According to HSE06+D3, C2H8FN4O4P [Cc] (-1.5% uniaxial strain along [001], other dimensions held) has a calculated minimum direct band gap of 6.691 eV, an E(ε) − E(0) of 0.390 meV per atom and a uniaxial stress (tension positive) of -0.332 GPa. According to DFT (PBEsol), ScHfNO2 [I212121] (+2% biaxial strain in the (001) plane) has an average electron effective mass of 0.64 m_e. At the r2SCAN meta-GGA level, Sc5IrIn4 [P4/mmm] (+1% biaxial strain in the (001) plane) shows a strain perpendicular to the (001) plane of -1.260 %. According to PBEsol+DMFT, the Sc-Zr-Co compound Sc$_2$ZrCo$_3$ [P4/mmm] has a largest paramagnetic-state d-shell local moment at long times of 0.308 Bohr magnetons, a largest instantaneous d-shell magnetic moment of 1.441 Bohr magnetons and a mass enhancement m*/m of 1.561. According to HSE06 hybrid DFT, the strontium tin hydride Sr$_2$SnH$_8$ [C2/m] (-2% biaxial strain in the (001) plane) has a calculated energy gap of 3.3 eV. According to EAM (force field), the Fe-Co-Pt-Ni compound FeCoPtNi [P2/m] has a wavenumber of the lowest-lying optical phonon at the Brillouin zone centre (negative if imaginary) of 73.37 cm⁻¹. According to r2SCAN meta-GGA, ordered Sn$_2$CdS$_{1.5}$Te$_{1.5}$ [P2/m] has a calculated energy gap of 0.0 eV. In the lab, NbAlSr2O6 (Fm-3m) shows a = 7.779 Å (295 K, X-ray powder diffraction). According to HSE06 hybrid DFT, double perovskite NbAlSr$_2$O$_6$ has a cell length a of 7.770 Å, a crystallographic density D$_x$ of 5.538 g/cm³, an average distance from each atom to its closest neighbor of 2.086 Å, a shortest Sr–X distance (X in the first shell) of 2.747 Å and a maximum first-shell bond length around strontium of 2.747 Å.